DFT results

Sn₃NaK₃Se₈ (P4/nbm, no. 125)
functional: vdW-DF-cx
calculated minimum vertical gap between the valence and conduction bands: 1.38 eV

LaPO4 (P21/c), on the r2SCAN structure
functional: G0W0 from PBE
calculated minimum vertical gap between the valence and conduction bands: 8.81 eV
lab value: band gap = 8.7 eV

Li2WO3(TeO3) (P21/c)
functional: HSE06
calculated minimum vertical gap between the valence and conduction bands: 4.94 eV

Cd₁₂Ge₁₇B₈O₅₈ (P4̄, no. 81), r2SCAN-optimized structure
functional: r2SCANh
calculated minimum vertical gap between the valence and conduction bands: 3.77 eV

H₃PO₄ (P2₁/c, no. 14)
functional: vdW-DF-cx
calculated minimum vertical gap between the valence and conduction bands: 6.12 eV

zinc blende BeSe, r2SCAN-optimized structure
functional: G0W0 from r2SCAN
calculated minimum vertical gap between the valence and conduction bands: 6.06 eV
lab value: smallest direct gap = 5.5 eV (zincblende, direct gap at zone centre)

LiSrAl3N4 (P-1), on the r2SCAN structure
functional: G0W0 from PBE
calculated minimum vertical gap between the valence and conduction bands: 4.88 eV

demicheleite-(Cl) (BiSCl) (Pnma, no. 62), structure from r2SCAN with the rVV10 vdW correction
functional: HSE06 with spin-orbit coupling
calculated minimum vertical gap between the valence and conduction bands: 1.97 eV
lab value: band gap = 1.89 eV (experimental value quoted from Springer Materials)

Cs₃Sb₂Br₉ (P3̄m1, no. 164), structure from r2SCAN with the rVV10 vdW correction
functional: CAM-B3LYP
calculated minimum vertical gap between the valence and conduction bands: 4.78 eV
lab value: optical gap = 2.3 eV (powder)

Nb₂Rb₃AsSe₁₁ (Cc, no. 9), structure from r2SCAN with the rVV10 vdW correction
functional: HISS
calculated minimum vertical gap between the valence and conduction bands: 2.32 eV

ThOTe (P4/nmm, no. 129), r2SCAN-optimized structure
functional: DD-r2SCANH with spin-orbit coupling
remark: it relaxed far from the starting structure
calculated minimum vertical gap between the valence and conduction bands: 1.37 eV
lab value: optical gap = 1.45 eV (at an unstated temperature, by optical absorption, on a single crystal)

brownmillerite-type Co₂Sr₂O₅ (Ima2, no. 46)
functional: HSE06
calculated minimum vertical gap between the valence and conduction bands: 2.71 eV

ceria (CeO₂), r2SCAN-optimized structure
functional: DD-r2SCANH with spin-orbit coupling
calculated minimum vertical gap between the valence and conduction bands: 3.57 eV
lab value: smallest direct gap = 3.37 eV (fluorite, powder, diffuse reflectance)

Bi₃TeO₉B (P6₃, no. 173)
functional: HSE06
calculated minimum vertical gap between the valence and conduction bands: 4.23 eV

kesterite-type ZnCu₂GeSe₄
functional: PBE0
calculated minimum vertical gap between the valence and conduction bands: 1.78 eV
lab value: band gap = 1.38 eV (powder, diffuse reflectance)

joegoldsteinite (Cr₂MnS₄)
functional: LAK
calculated minimum vertical gap between the valence and conduction bands: 1.85 eV

MnSiO₃ clinopyroxene
functional: LAK
calculated minimum vertical gap between the valence and conduction bands: 2.82 eV

orthorhombic LaInO3 (Pnma)
functional: PBE0
calculated minimum vertical gap between the valence and conduction bands: 5.06 eV

KEuSiS4 (P21)
functional: HSE06
calculated minimum vertical gap between the valence and conduction bands: 1.13 eV
lab value: band gap = 1.72 eV

Bi₃CsSe₅ (Pnma, no. 62), structure from r2SCAN with the rVV10 vdW correction
functional: HSE06
calculated minimum vertical gap between the valence and conduction bands: 1.62 eV

Sb5O7I (P21/c), on the r2SCAN+rVV10 structure
functional: HSE06
calculated minimum vertical gap between the valence and conduction bands: 3.56 eV
lab value: optical gap = 3.3 eV (2MC, single crystal, 298 K, optical absorption edge)

FeLiPO₄ (Pnma, no. 62), geometry: r2SCAN+U
functional: B3LYP
calculated minimum vertical gap between the valence and conduction bands: 4.10 eV

KI (Fm-3m), on the r2SCAN+rVV10 structure
functional: r2SCAN0
calculated minimum vertical gap between the valence and conduction bands: 6.06 eV
lab value: band gap = 6.2 eV (B1 (NaCl-type))

KInSe2 (C2/c)
functional: r2SCAN0
calculated minimum vertical gap between the valence and conduction bands: 3.51 eV
lab value: KInSe2 (C2/c): band gap = 2.71 eV (film, UV/visible spectroscopy)

CdSmCsSe₃ (Cmcm, no. 63)
functional: PBE0
remark: 4f levels left out
calculated minimum vertical gap between the valence and conduction bands: 3.66 eV
lab value: band gap = 2.45 eV (single crystal, (001) face)

chalcopyrite MgSiP₂ (I4̄2d, no. 122), r2SCAN-optimized structure
functional: G0W0 from PBE
calculated minimum vertical gap between the valence and conduction bands: 2.17 eV
lab value: band gap = 2.34 eV (chalcopyrite, UV-vis-NIR transmittance)

MgBaF₄ (Cmc2₁, no. 36)
functional: r2SCAN+D4
calculated minimum vertical gap between the valence and conduction bands: 8.08 eV
lab value: optical gap = 9.5 eV (absorption onset from transmission and excitation spectra)

TaCaO₂N (Pmc2₁, no. 26)
functional: HSEsol
calculated minimum vertical gap between the valence and conduction bands: 2.66 eV
lab value: TaCaO2N (Pnma): optical gap = 2.4 eV (powder, diffuse reflectance onset)

SbF₃ (Ama2, no. 40)
functional: vdW-DF2
calculated minimum vertical gap between the valence and conduction bands: 4.77 eV

Li₆Rb₅B₁₁O₂₂ (C2, no. 5), r2SCAN-optimized structure
functional: HISS
calculated minimum vertical gap between the valence and conduction bands: 7.11 eV

Ta₂CaO₆ (Pnma, no. 62)
functional: BLYP
calculated minimum vertical gap between the valence and conduction bands: 3.49 eV

Ba2BiInS5 (Cmc21)
functional: r2SCAN+D3
calculated minimum vertical gap between the valence and conduction bands: 2.26 eV